- zinc-blende SiGe: PET-OMAD-S (machine-learned potential) polycrystalline longitudinal sound velocity 5.923 km/s, polycrystalline shear wave velocity 3.429 km/s, elastic Debye temperature θ_D 409.4 K
- InGa3AlAs5 in Cm, neutral Al(Ga) defect (site 2 of 3), 30-atom cell, μ_i = μ_i(pure element): PBEsol+D3(BJ) (remark: doubtful: it includes the strain energy of another functional's geometry) E_form -0.17 eV
- InGa2PAs2 in P3m1, Se(As) defect (next to 1 Ga and 3 In), with 25% selenium: PBE+D3(BJ) calculated E_gap (HOMO-LUMO) 0.000 eV
- Na2Zn2S3 in P21/c, (010) surface, 7.1 Å film: DFT-PBEsol conduction band minimum below the vacuum level 2.43 eV
- PtCuAl4 in I422, (1 0 0) face, film 9.2 angstroms in thickness: MS2 density of states N(E) averaged over approximately E_F ± 0.2 eV 0.354 states/eV per atom
- CuAl2-type Zr2Fe: r²SCAN+SOC density of states N(E) averaged over approximately E_F ± 0.4 eV 0.969 states/eV per atom
- VNbO4 in P-421m: DFT-PBEsol density of states N(E) averaged over approximately E_F ± 0.4 eV 0.380 states/eV per atom, degree of spin polarisation around E_F 74.80 %, maximum atom-resolved spin moment 1.613 Bohr magnetons
- In2Ga2SSe3 in P3m1, Zn(In) defect (next to 1 Ga and 3 Se), sublattice concentration 1/8: DFT-PBE (remark: doubtful: it includes the strain energy of another functional's geometry) substitution energy 0.54 eV
- InAlO3 in R3m, (11-20) face, film 6.6 angstroms in thickness: DFT (r2SCAN) calculated minimum direct band gap 2.059 eV
- B33 ZrNi, (0 1 0) face, film 10.0 angstroms in thickness: DFT (LDA) vacuum work function 3.86 eV
- Cd3AlGaSnO8 in Cm: revTPSS (remark: doubtful: it includes the strain energy of another functional's geometry) ΔE_f -1.64 eV per atom
- LiMgPdHg in F-43m, (110) surface, 6.9 Å film: DFT-PBEsol vacuum work function 3.98 eV
- CuAu-ordered InGaSb2 in P-4m2: DFT (LDA) volume 30.3 Å3/atom
- ZrGeSi in F222, (110) surface, 4.4 Å film: DFT-PBEsol surface energy γ 1.64 J/m2
- PtS in P42/mmc, P(S) defect, biaxial ε_∥ = -1% on (001), doping level 1/16: DFT-PBEsol unit cell dimension a 3.439 angstrom, cell length c 6.147 angstrom, average bond length at the dopant site (4 nearest neighbors) 2.288 angstrom, ΔV_atom/V_atom 0.443 %
- Ti3C2F in P-4m2, N(C) defect, sublattice concentration 1/8: DFT-PBEsol substitution energy -2.20 eV
- Sn3Si5 in R3m, In substituting for Sn (site 1 of 3), 1 in 12: WC density of states N(E) averaged over approximately E_F ± 0.4 eV 0.114 states/eV per atom
- α-quartz GeO2 in P3121, neutral V(Ge) defect, periodic cell with 27 atoms: DFT (LDA) total magnetization of the cell 4 Bohr magnetons, maximum atom-resolved spin moment 0.952 Bohr magnetons
- alpha-NiS in P63/mmc, (10-10) face, film 11.9 angstroms in thickness: DFT (r2SCAN) vacuum work function 5.51 eV
- Sn2GeSiO8 in C2: DFT (r2SCAN) unit cell dimension a 7.059 angstrom, length of lattice vector b 7.083 angstrom, cell length c 7.587 angstrom
- ZrTiSi2 in Pmn21, (1 0 0) face, film 5.6 angstroms in thickness: DFT (r2SCAN) density of states N(E) averaged over approximately E_F ± 0.2 eV 0.456 states/eV per atom
- Fe2AlO4 spinel in Fd-3m: DFT-PBEsol net magnetization 1.29 Bohr magnetons per atom
- Os in Cmcm: WC density of states N(E) averaged over approximately E_F ± 0.4 eV 0.620 states/eV per atom
- Ag in Fm-3m, (1 1 1) face, film 7.2 angstroms in thickness: r²SCAN+rVV10 vacuum work function 4.65 eV; vs expt.: work function 4.46 eV ((111) face)
- Fe, (001) surface slab, ca. 13 Å thick: MS2 vacuum work function 3.83 eV
- FeMnSSe in R3m, (11-20) face, film 7.0 angstroms in thickness: DFT-PBEsol (remark: doubtful) average nearest-neighbor distance 2.270 angstrom, distance between the top and bottom atomic planes of the slab 6.000 angstrom, smallest interatomic separation 2.149 angstrom
- B2 ScAg, (1 1 0) face, film 12.2 angstroms in thickness: DFT (LDA) vacuum work function 3.86 eV
- B1 PbS, neutral S(Pb) defect, periodic cell with 32 atoms: DFT-PBEsol (remark: doubtful) total magnetization of the cell 1.981 Bohr magnetons
- Nb2AsP in Imm2: PET-MAD-S 1.6 (machine-learned potential) lowest q = 0 optical phonon frequency ν_opt (minus sign if imaginary) 158.1 cm^-1
- beta-quartz BeF2: DFT (r2SCAN) (remark: doubtful) directionally averaged hole effective mass (harmonic mean) 4.787 m_e
- Pb4S3Se in R-3m, (11-20) surface, 8.4 Å film: DFT-PBE conduction band minimum below the vacuum level 3.39 eV
- wurtzite AlN in P63mc, (10-10) surface, 13.5 Å film: PBE+D3(BJ) valence band maximum below the vacuum level 5.58 eV; vs expt.: AlN (P63mc): ionisation energy 9.5 eV (air-exposed epitaxial film, unchanged after sputter and anneal, synchrotron ARUPS)